{"formula": "Lu₅In₃", "sg": "P6₃/mcm", "xc": "PBE", "energy of formation [eV per atom]": -0.34}
{"formula": "K2CrO4", "sg": "Pnma", "xc": "revPBE+D3", "lattice constant a [Å]": 7.726, "lattice constant b [Å]": 5.965, "lattice constant c [Å]": 10.500, "measured": "a = 5.92 Å (oP28, on the paper's own axes)"}
{"formula": "cubic Mg₂Si", "xc": "r2SCANh", "energy of formation [eV per atom]": -0.21, "measured": "formation enthalpy -0.23 eV/atom"}
{"formula": "Fe2BP3O12", "sg": "P63/m", "xc": "AM05", "theoretical least direct gap [eV]": 1.27}
{"formula": "GdRh", "sg": "Pm-3m", "xc": "AM05", "energy of formation [eV per atom]": -0.71, "measured": "formation enthalpy -140 kJ/mol (give or take 0.022, by direct synthesis calorimetry)"}
{"formula": "1T-ZrSe₂", "sg": "P3̄m1", "case": "structure from r2SCAN with the rVV10 vdW correction", "xc": "B3LYP", "remark": "it relaxed far from the starting structure", "theoretical band gap [eV]": 1.40, "measured": "band gap 1.1 eV (1T)"}
{"formula": "defect chalcopyrite HgGa₂Se₄", "xc": "r2SCANh", "volume [Å³ per atom]": 26.0}
{"formula": "Ni₃P", "sg": "I4̄", "xc": "r2SCAN+D3", "bulk modulus [GPa]": 228, "measured": "bulk modulus 195 GPa (295 K, synchrotron XRD in a diamond anvil cell with neon)"}